DFT results

According to HSEsol, C2 Hf2 Zr1 [R-3m] has a computed E_gap of 0.0 eV.
At the evGW@r2SCAN level, ordered HgAs0.25P1.75 [P1] shows a computed E_gap of 1.8 eV.
According to DFT (r2SCAN), ordered Si0.5Sn0.5 [Pmma] has a computed E_gap of 0.0 eV.
Experiment gives unstrained TiSe2 (1T, normal state (1x1x1), P-3m1) a band gap of 0.08 eV (300 K, ARPES). According to DFT (r2SCAN), TiSe2 [P63mc] (+0.8% biaxial strain in the (0001) plane) has a computed E_gap of 0.0 eV.
At the hybrid DFT (HSE06) level, BaCO3 [C2/m] shows a computed E_gap of 6.0 eV.
At the HSEsol level, Sc2InY2N5 [I4mm] shows a computed E_gap of 1.2 eV.
According to hybrid DFT (HSE06), As10 Cu4 Sn1 [R3m] has a computed E_gap of 0.6 eV.
According to DFT (r2SCAN), Ca1 F1 H1 O1 [R3m] (under biaxial strain of +1.6% in the (0001) plane) has a computed E_gap of 5.3 eV.
According to LC-ωPBE, Cd3 Hg1 S6 Zn2 [P3m1] has a computed E_gap of 6.7 eV.
At the HISS level, mohite (dicopper tin trisulfide) shows a computed E_gap of 1.4 eV.
According to hybrid DFT (HSE06), LaNiO4 [P-1] (+1% uniaxial strain along [001]) (remark: doubtful) has a computed E_gap of 2.2 eV.
According to HLE17, In1 S4 Sb1 [I-4] has a computed E_gap of 2.2 eV.
At the SG4 level, As1 B5 N3 P1 [Imm2] (shear strain of +1.5% between the [001] and [100] directions) (remark: doubtful: the gap is so narrow that the bands may be crossed or inverted) shows a computed E_gap of 0.1 eV.
According to DFT-PBEsol, Al1 C2 In1 La6 [Fm-3m] has a computed E_gap of 0.0 eV.
As measured, Li1 Mg1 P1 (F-43m) has an optical gap of 2.43 eV (taken as a direct gap, at an unstated temperature). According to hybrid DFT (HSE06), Li1 Mg1 P1 [R-3m] has a computed E_gap of 2.2 eV.
According to LDA+SOC, C4 Ge1 Si3 Sn2 [P3m1] (+0.5% [11-20] uniaxial strain) has a computed E_gap of 0.0 eV.
At the LDA (VWN) level, As1 B2 N1 [P-4m2] (under biaxial strain of +1.5% in the (001) plane, other dimensions fixed) shows a computed E_gap of 0.0 eV.
According to hybrid DFT (HSE06), Co5 Pd1 [P-3m1] has a computed E_gap of 0.0 eV.
According to evGW0@PBEsol, Cu3TaS3Te [R3m] (remark: doubtful: the step to a band edge, which was taken from another method's bands, may not hold here) has a computed E_gap of 2.7 eV.
According to HSE06+D3(BJ), ordered AuBr0.5I0.5 [P-42_1m] (uniaxially strained by +1% along [110], zero transverse strain) has a computed E_gap of 2.7 eV.
At the DFT (LDA) level, Al5 As3 In1 P3 [P3m1] shows a computed E_gap of 0.6 eV.
According to PBEsol+U, lutetium arsenate [I4_1/a] has a computed E_gap of 3.7 eV.
At the hybrid DFT (HSE06) level, Au2 Cd1 Mg3 Pd6 [I4mm] shows a computed E_gap of 0.0 eV.
At the hybrid DFT (HSE06) level, Ir1 La2 Te1 [R-3m] shows a computed E_gap of 0.0 eV.